{"formula": "orthorhombic Ga2AlNAs2", "sg": "Imm2", "xc": "MACE-MPA-0 (machine-learned potential)", "remark": "doubtful: it relaxed to a cell whose proportions differ from the given one's by over 8%", "mean atomic volume [A^3/atom]": 18}
{"formula": "orthorhombic MnFe3", "sg": "Cmmm", "xc": "MEAM (force field)", "mean atomic volume [A^3/atom]": 12}
{"formula": "orthorhombic MgZn3S2Se2", "sg": "Fmm2", "xc": "PET-OMat-S+D3(BJ) (machine-learned potential)", "mean atomic volume [A^3/atom]": 22}
{"formula": "stumpflite (PtSb)", "xc": "DFT (PBE)", "mean atomic volume [A^3/atom]": 21, "measured": "volume = 20.20 Å³/atom (diffraction)"}
{"formula": "monoclinic Ni2PI", "sg": "Cm", "xc": "SevenNet-0 (machine-learned potential)", "mean atomic volume [A^3/atom]": 18}
{"formula": "GeSiO4", "sg": "P-421m", "xc": "DFT (PBE)", "mean atomic volume [A^3/atom]": 9}
{"formula": "rhombohedral InGaAs2", "sg": "R3m", "xc": "PET-OMAD-S (machine-learned potential)", "mean atomic volume [A^3/atom]": 26}
{"formula": "SnGe4C", "sg": "P3m1", "xc": "DFT (PBE)", "mean atomic volume [A^3/atom]": 22}
{"formula": "trigonal Al6As5P", "sg": "P31m", "xc": "r2SCAN+D3(BJ)-ATM", "mean atomic volume [A^3/atom]": 22}
{"formula": "matlockite-type BaFCl", "sg": "P4/nmm", "xc": "DFT (PBE)", "mean atomic volume [A^3/atom]": 24, "measured": "volume = 23.56 Å³/atom (diffraction)"}
{"formula": "gamma-P3N5", "xc": "DFT (PBEsol)", "mean atomic volume [A^3/atom]": 9, "measured": "volume = 9.25 Å³/atom (diffraction)"}
{"formula": "orthorhombic GeSi2", "sg": "Imm2", "xc": "MACE-MPA-0 (machine-learned potential)", "mean atomic volume [A^3/atom]": 21}
{"formula": "rhombohedral Co3Ge2Se2", "sg": "R-3m", "xc": "WC", "mean atomic volume [A^3/atom]": 15}
{"formula": "Hf2Sn3S5Se5", "sg": "P3m1", "xc": "PBE+D3(BJ)", "mean atomic volume [A^3/atom]": 24}
{"formula": "trigonal Cu2ZrP2", "sg": "P-3m1", "xc": "DFT (PBEsol)", "mean atomic volume [A^3/atom]": 15}
{"formula": "tetragonal SnSi2Ge3", "sg": "I-4m2", "xc": "DFT (PBEsol)", "mean atomic volume [A^3/atom]": 24}
{"formula": "hexagonal La5Sn3Cl", "sg": "P63/mcm", "xc": "MACE-MPA-0 (machine-learned potential)", "mean atomic volume [A^3/atom]": 31, "measured": "volume = 30.57 Å³/atom (diffraction)"}
{"formula": "orthorhombic TaNb", "sg": "Cmme", "xc": "AM05", "mean atomic volume [A^3/atom]": 18}
{"formula": "orthorhombic Hf2Co3GeSi3", "sg": "Amm2", "xc": "MACE-MPA-0 (machine-learned potential)", "mean atomic volume [A^3/atom]": 14}
{"formula": "trigonal GaAlNAs", "sg": "P3m1", "xc": "PET-OMat-S (machine-learned potential)", "mean atomic volume [A^3/atom]": 17}
{"formula": "orthorhombic FeNiB2", "sg": "Pmn21", "xc": "MACE-MPA-0 (machine-learned potential)", "remark": "doubtful: it relaxed to a cell whose proportions differ from the given one's by over 8%", "mean atomic volume [A^3/atom]": 8}
{"formula": "B2 CuPd", "sg": "Pm-3m", "xc": "EAM (force field)", "mean atomic volume [A^3/atom]": 14, "measured": "volume = 13.34 Å³/atom (diffraction)"}
{"formula": "rhombohedral Sb2SeTe2", "sg": "R3m", "xc": "PBE+D3(BJ)", "mean atomic volume [A^3/atom]": 30, "measured": "Sb2SeTe2 (R-3m): volume = 30.32 Å³/atom (302 K, diffraction)"}
{"formula": "ferroelectric LiTaO3", "sg": "R3c", "xc": "DFT (PBE)", "mean atomic volume [A^3/atom]": 11, "measured": "volume = 10.57 Å³/atom (293 K, diffraction)"}